Compound & Space group & System & Functional & Remark & Result & experiment \\
\hline
In2BAlSbAs3 & Cm & - & GGA-PBEsol & - & average DOS within approximately ±0.2 eV of the Fermi level 0.109 states/eV per atom & - \\
AlNiAg & R3m, No. 160 & - & GGA-PBE & - & average DOS within approximately ±0.2 eV of the Fermi level 0.502 states/eV per atom; mean Fermi velocity ⟨vF⟩ 5.081 10⁵ m/s & - \\
B2 AlPt & Pm-3m, No. 221 & biaxially strained by -0.75% in the (001) plane & r²SCAN & - & average DOS within approximately ±0.2 eV of the Fermi level 0.318 states/eV per atom; strain energy Es 0.721 meV per atom; average in-plane stress (tensile positive) -0.494 GPa & - \\
NiPd2Si6 & I4/mmm, No. 139 & lattice parameters set to Co2NiSi6 values & r²SCAN & - & average DOS within approximately ±0.2 eV of the Fermi level 0.230 states/eV per atom & - \\
BaFeO3 & Pm-3m & on the lattice of SrFeO3 & GGA-PBE & - & average DOS within approximately ±0.2 eV of the Fermi level 0.214 states/eV per atom; spin polarization P close to the Fermi level -20.66 %; largest local magnetic moment (spin contribution) 2.820 Bohr magnetons & - \\
PtSi & P63mc, No. 186 & - & SCAN & - & average DOS within approximately ±0.2 eV of the Fermi level 0.288 states/eV per atom; mean Fermi velocity ⟨vF⟩ 10.13 10⁵ m/s & - \\
W4MoC5 & Cm & -3% uniaxial strain along [010], other dimensions held & GGA-PBEsol & - & average DOS within approximately ±0.2 eV of the Fermi level 0.155 states/eV per atom; strain energy Es 23.87 meV per atom; uniaxial stress (tension positive) -24.28 GPa & - \\
RhCo3 & Cmmm & +1.6% biaxial strain in the (010) plane & GGA-PBE & - & average DOS within approximately ±0.2 eV of the Fermi level 1.328 states/eV per atom; spin polarization P close to the Fermi level -59.20 %; largest local magnetic moment (spin contribution) 1.856 Bohr magnetons; strain energy Es 4.237 meV per atom; average in-plane stress (tensile positive) 3.599 GPa & - \\
ZrMoSe3Te & P3m1 & -2.4% biaxial strain in the (0001) plane & optB88-vdW & - & average DOS within approximately ±0.2 eV of the Fermi level 0.518 states/eV per atom; strain energy Es 11.26 meV per atom; average in-plane stress (tensile positive) -2.839 GPa & - \\
NiFeP & Pm, No. 6 & biaxially strained by +2% in the (010) plane & GGA-PBE & - & average DOS within approximately ±0.2 eV of the Fermi level 0.448 states/eV per atom; spin polarization P close to the Fermi level -54.85 %; largest local magnetic moment (spin contribution) 2.056 Bohr magnetons; average in-plane stress (tensile positive) 5.434 GPa & - \\
Cd2AsI & P-6m2, No. 187 & - & LAK & - & average DOS within approximately ±0.2 eV of the Fermi level 0.167 states/eV per atom; mean Fermi velocity ⟨vF⟩ 4.426 10⁵ m/s & - \\
PtCo2Si6 & Immm & - & r²SCAN & - & average DOS within approximately ±0.2 eV of the Fermi level 0.275 states/eV per atom & - \\
CrRe2 & P-3m1, No. 164 & biaxially strained by +2.4% in the (10-10) plane, cell otherwise fixed & LDA & - & average DOS within approximately ±0.2 eV of the Fermi level 1.121 states/eV per atom; strain energy Es 37.32 meV per atom; average in-plane stress (tensile positive) 17.49 GPa & - \\
RuZrSr2O6 & I4/m, No. 87 & under uniaxial strain of +1.5% in the [100] direction & GGA-PBE & - & average DOS within approximately ±0.2 eV of the Fermi level 0.273 states/eV per atom; spin polarization P close to the Fermi level -99.05 %; largest local magnetic moment (spin contribution) 1.092 Bohr magnetons; strain energy Es 1.627 meV per atom; uniaxial stress (tension positive) 2.668 GPa & - \\
CdPt5As & P4/mmm, No. 123 & lattice parameters set to Pt5InAs values & GGA-PBE & - & average DOS within approximately ±0.2 eV of the Fermi level 0.510 states/eV per atom & - \\
CsCl-type AgLa & - & - & AM05 & - & average DOS within approximately ±0.2 eV of the Fermi level 1.066 states/eV per atom; mean Fermi velocity ⟨vF⟩ 4.506 10⁵ m/s & - \\
PdPt3Ge2Si2 & Pm, No. 6 & - & GGA-PBE & - & average DOS within approximately ±0.2 eV of the Fermi level 0.249 states/eV per atom & - \\
NbTiPb2O6 & P4/mmm, No. 123 & at 2.5 GPa & WC & - & average DOS within approximately ±0.2 eV of the Fermi level 0.234 states/eV per atom & - \\
AlGeSiO6 & P2, No. 3 & lattice parameters set to GaGeSiO6 values & LDA & - & average DOS within approximately ±0.2 eV of the Fermi level 0.760 states/eV per atom & - \\
ReMoSe4 & - & free-standing 2D crystal & r²SCAN & - & average DOS within approximately ±0.2 eV of the Fermi level 0.405 states/eV per atom & - \\
MoW2N3 & Amm2, No. 38 & biaxially strained by -1.5% in the (010) plane & GGA-PBE & - & average DOS within approximately ±0.2 eV of the Fermi level 0.513 states/eV per atom; average in-plane stress (tensile positive) -11.90 GPa & - \\
Zn4Cu2AuPt & Pmmm, No. 47 & - & revPBE & - & average DOS within approximately ±0.2 eV of the Fermi level 0.267 states/eV per atom & - \\
TaN & P63/mmc, No. 194 & - & GGA-PBE & - & average DOS within approximately ±0.2 eV of the Fermi level 0.259 states/eV per atom; mean Fermi velocity ⟨vF⟩ 4.859 10⁵ m/s & - \\
ordered In0.5Al0.5Sb & Cm, No. 8 & biaxially strained by -0.5% in the (100) plane & GGA-PBE & - & average DOS within approximately ±0.2 eV of the Fermi level 0.435 states/eV per atom; strain energy Es 0.530 meV per atom; average in-plane stress (tensile positive) -0.463 GPa & - \\
ordered Zr0.5Ti0.5Ge & R-3m, No. 166 & - & revTPSS & - & average DOS within approximately ±0.2 eV of the Fermi level 0.262 states/eV per atom & - \\
β-MnO2 & P42/mnm, No. 136 & under uniaxial strain of +2.25% in the [110] direction & LDA & - & average DOS within approximately ±0.2 eV of the Fermi level 0.374 states/eV per atom; largest local magnetic moment (spin contribution) 2.261 Bohr magnetons & unstrained MnO2 (rutile, P42/mnm): ordered moment = 2.34 μB (for Mn, neutron scattering) \\
VW4N5 & I4/m, No. 87 & at 1.5 GPa & GGA-PBE & doubtful & average DOS within approximately ±0.2 eV of the Fermi level 0.526 states/eV per atom; largest local magnetic moment (spin contribution) 1.650 Bohr magnetons & - \\
Co4Fe3Mn & Cm, No. 8 & biaxially strained by +0.8% in the (001) plane & GGA-PBEsol & doubtful & average DOS within approximately ±0.2 eV of the Fermi level 1.018 states/eV per atom & - \\
LiTi3Se6 & P-3m1 & - & LDA & - & average DOS within approximately ±0.2 eV of the Fermi level 0.424 states/eV per atom & - \\
Ir3Mo3Ge2Si & P-6, No. 174 & - & LAK & - & average DOS within approximately ±0.2 eV of the Fermi level 0.822 states/eV per atom & - \\
Ni2Pt3Fe5 & P4/mmm, No. 123 & biaxially strained by -4.5% in the (100) plane & GGA-PBEsol & - & average DOS within approximately ±0.2 eV of the Fermi level 0.872 states/eV per atom; spin polarization P close to the Fermi level -49.45 %; largest local magnetic moment (spin contribution) 2.702 Bohr magnetons; average in-plane stress (tensile positive) -21.20 GPa & - \\
MoTi & Pm-3m, No. 221 & - & LDA & - & average DOS within approximately ±0.2 eV of the Fermi level 1.606 states/eV per atom; mean Fermi velocity ⟨vF⟩ 4.385 10⁵ m/s & - \\